Formula & Symmetry & System & Functional & Remark & Result & experiment \\
\hline
Hg1 S1 Se1 Zn1 & P3m1 & neutral sulfur monovacancy (V$_{\mathrm{S}}$) (site 2 of 4), 48-atom simulation cell & RPBE & - & computed largest E$_{g}$ near the Fermi energy 0.435 eV; computed HOMO-LUMO gap 0.435 eV & - \\
As1 Ga6 Sb5 & Pmm2 & indium-for-gallium substitution (In$_{\mathrm{Ga}}$) (site 1 of 4), on 1 of 12 sublattice sites & PBE0 & - & computed largest E$_{g}$ near the Fermi energy 1.141 eV; computed HOMO-LUMO gap 1.141 eV & - \\
Ba1 Li4 P2 & I4$_{1}$/amd & - & RPBE & - & computed largest E$_{g}$ near the Fermi energy 1.325 eV; computed HOMO-LUMO gap 1.325 eV & - \\
Ge4 Se2 Sn1 Te3 & Cm & neutral interstitial hydrogen atom (H$_{\mathrm{i}}$), 30-atom simulation cell & DFT-LDA & - & computed largest E$_{g}$ near the Fermi energy 0.331 eV; computed HOMO-LUMO gap 0.000 eV & - \\
wurtzite GaN & P6$_{3}$mc & zinc-for-gallium substitution (Zn$_{\mathrm{Ga}}$), on 1 of 18 sublattice sites & GGA-PBEsol & - & computed largest E$_{g}$ near the Fermi energy 1.779 eV; computed HOMO-LUMO gap 0.000 eV & undoped GaN (wurtzite, P63mc): band gap 3.4 eV (at Γ) \\
HfTiO4 & P-421m & neutral Hf-on-Ti antisite, 24-atom cell & HSE & - & computed largest E$_{g}$ near the Fermi energy 4.004 eV; computed HOMO-LUMO gap 4.004 eV & HfTiO4 (orthorhombic, Pbcn): optical gap 3.42 eV (film, annealed, indirect allowed transition, XPS Hf:Ti 0.38:0.62, optical absorption) \\
Hf1 O8 Ti2 V1 & Pm & neutral titanium monovacancy (v$_{\mathrm{Ti}}$) (site 1 of 2), 24-atom simulation cell & HSE & - & computed largest E$_{g}$ near the Fermi energy 1.753 eV; computed HOMO-LUMO gap 1.753 eV; total spin magnetic moment of the cell 2 μ_B; maximum spin magnetic moment on a single atom 0.683 μ_B & - \\
powellite (CaMoO$_{4}$) & - & - & HSE06@PBE & - & computed largest E$_{g}$ near the Fermi energy 5.197 eV; computed HOMO-LUMO gap 5.197 eV & band gap 4.5 eV (tetragonal scheelite, single crystal, optical absorption) \\
B1 O4 Sb1 & I$\bar{4}$ & neutral antimony monovacancy (V$_{\mathrm{Sb}}$), 24-atom simulation cell & HSE & doubtful & computed largest E$_{g}$ near the Fermi energy 1.373 eV & - \\
Mo1 S1 Se1 & P$\bar{3}$m1 & ε$_{biaxial}$ = -3%, strain plane (0001) in the ordered-cell basis & optB88-vdW & - & computed largest E$_{g}$ near the Fermi energy 0.699 eV; computed HOMO-LUMO gap 0.699 eV & Mo1 S1 Se1 (P3m1): optical gap 1.68 eV (film, 1 layer, photoluminescence) \\
Ge3 Mg8 Si1 & Pm$\bar{3}$m & calcium-for-magnesium substitution (Ca$_{\mathrm{Mg}}$), on 1 of 16 sublattice sites & HSE06@PBE & - & computed largest E$_{g}$ near the Fermi energy 0.601 eV; computed HOMO-LUMO gap 0.601 eV & - \\
WO3 & P4/nmm & Nb substituting for W, 25% Nb & GGA-PBE & doubtful & computed largest E$_{g}$ near the Fermi energy 1.103 eV & undoped WO3 (P21/c): band gap 2.8 eV (approximate) \\
La1 Na1 O6 Ti2 & I$\bar{4}$2m & - & PBE0 & - & computed largest E$_{g}$ near the Fermi energy 4.295 eV; computed HOMO-LUMO gap 4.295 eV & - \\
S2 Sn1 & Fd$\bar{3}$m & neutral sulfur monovacancy (V$_{\mathrm{S}}$), 24-atom simulation cell & PBE+D3(BJ) & - & computed largest E$_{g}$ near the Fermi energy 0.437 eV; computed HOMO-LUMO gap 0.437 eV & S2 Sn1 (P-3m1): band gap 2.2 eV (n-type) \\
Ge1 S4 Se4 Sn3 & P$\bar{3}$m1 & neutral interstitial krypton atom (Kr$_{\mathrm{i}}$), 36-atom simulation cell & HSE & - & computed largest E$_{g}$ near the Fermi energy 1.101 eV; computed HOMO-LUMO gap 1.101 eV & - \\
Au2 O4 Sr1 & I4$_{1}$/a & - & HSE06@PBE & - & computed largest E$_{g}$ near the Fermi energy 3.284 eV; computed HOMO-LUMO gap 3.284 eV & - \\